Computed values

Q: What does HSE06 hybrid DFT give for a sheet of BiSb3Te6 (space group Cm) (1 layer)?
A: The calculated smallest direct gap is 1.272 eV.
In experiments on bulk BiSb3Te6 (alloy, R-3m), the band gap is 0.17 eV (FTIR absorption edge).

Q: What does GGA-PBE give for Cs3K3Se4Zn (space group P6_3mc)?
A: The energy of mixing from K6ZnSe4 and Cs6ZnSe4 in the P63mc structure is 17.86 meV/atom.

Task: estimate the AM05 result for the (10-10) surface of Mg2Cu3Si (space group P63/mmc) (8.6 Å film).
Answer: work function 3.49 eV

Q: What does r2SCAN meta-GGA give for the (11-20) surface of B$_{4}$N$_{3}$P (space group P3m1) (t$_{film}$ = 6.7 Å)?
A: The electron affinity is 3.53 eV.

Q: What does vdW-DF-cx give for the (100) surface of LaIr2Si2 (space group I4/mmm) (4.1 Å film)?
A: The work function is 3.86 eV.

Task: estimate the GGA-PBE result for a Ni-for-Pt substitution in PtIrMo$_{6}$ (space group Pm-3) (site fraction 1/4).
Answer: lattice constant a 4.985 Å, mean distance from the doped site to its 12 nearest neighbours 2.731 Å and change in volume per atom -0.878 %

Q: What does PBE+D3 give for the (110) surface of GeSiO$_{4}$ (space group C222$_{1}$) (t$_{film}$ = 15.2 Å)?
A: The electron affinity is 4.23 eV.

Task: estimate the GGA-PBEsol result for the (111) surface of AuCu3-type In$_{3}$Y (space group Pm-3m) (t$_{film}$ = 10.5 Å) (remark: doubtful).
Answer: density of states within about 0.2 eV of the Fermi level 0.509 states/eV per atom

Task: estimate the PBE+rVV10L result for Ge$_{3}$As$_{4}$ (space group I-43d).
Answer: calculated gap between filled and empty levels 0.000 eV

Q: What does PET-OMAD-S (machine-learned potential) give for Cd2Hg2SSe2Te (space group Pm)?
A: The volume is 29.0 Å³/atom.

Q: What does DFT-LDA give for Ta$_{2}$GaScO$_{8}$ (space group Cm) (remark: doubtful: it includes the strain energy of another functional's geometry)?
A: The formation energy is -2.98 eV/atom.

Task: estimate the EAM (force field) result for Fe3Pt6Ni2Ag (space group C2/m).
Answer: bulk modulus 218 GPa

Q: What does PBE0 give for CuAu-ordered Ga2SbAs (space group P-4m2) (remark: doubtful: it includes the strain energy of another functional's geometry)?
A: The energy of mixing from GaSb and GaAs in the F-43m structure is 33.55 meV/atom.

Q: What does SevenNet-0 (machine-learned potential) give for Ni$_{2}$GeSi (space group Pmc2$_{1}$)?
A: The shear modulus (Hill average) is 35.45 GPa and the Young's modulus (Hill average) is 98.50 GPa.

Task: estimate the r2SCAN meta-GGA result for a Sb-for-Ti substitution in tausonite (TiSrO$_{3}$) (site fraction 1/7) (remark: doubtful: two programs disagree under PBEsol).
Answer: substitution energy 6.40 eV

Q: What does GGA-PBE give for an O-for-N substitution (site 2 of 2) in Hf$_{3}$La$_{2}$CN$_{4}$ (space group R-3m) (x_O = 25%)?
A: The density of states within about 0.4 eV of the Fermi level is 0.255 states/eV per atom.

Task: estimate the SCAN result for MoNb$_{2}$TaAs$_{8}$ (space group Cm).
Answer: density of states within about 0.4 eV of the Fermi level 0.269 states/eV per atom

Task: estimate the HSE06@PBE result for the (001) surface of SnZnO$_{3}$ (space group C2/m) (t$_{film}$ = 12.0 Å).
Answer: calculated smallest direct gap 2.987 eV
Experimentally, bulk SnZnO3 (R-3) has an optical gap of 3.7 eV (at an unstated temperature, by optical absorption).

Q: What does DFT-LDA give for an Au-for-Co substitution in Co$_{4}$NbTi (space group F-43m) (site fraction 1/16)?
A: The lattice constant a is 6.604 Å, the mean distance from the doped site to its 6 nearest neighbours is 2.440 Å and the change in volume per atom is 3.121 %.

Q: What does GGA-PBEsol give for the (001) surface of CoPtAl2 (space group P21) (4.7 Å film)?
A: The surface energy is 1.97 J/m2.

Q: What does r2SCAN meta-GGA give for a two-dimensional (2D) nanosheet of Ga$_{3}$InTe$_{4}$?
A: The calculated band gap is 1.70 eV.

Q: What does GGA-PBEsol give for a two-dimensional (2D) nanosheet of PbBr$_{2}$ (space group P6$_{3}$mc) (4-layer stack) (remark: doubtful)?
A: The electron affinity is 4.10 eV.

Task: estimate the GGA-PBEsol result for the (11-20) surface of Sn$_{2}$AgPd$_{2}$ (space group P3m1) (t$_{film}$ = 4.4 Å).
Answer: surface energy 0.95 J/m2

Q: What does DFT-LDA give for the (111) surface of fcc In (t$_{film}$ = 8.3 Å)?
A: The calculated band gap is 0.00 eV.
Experiment gives bulk In (I4/mmm) a band gap of 0 eV (a metal, no gap).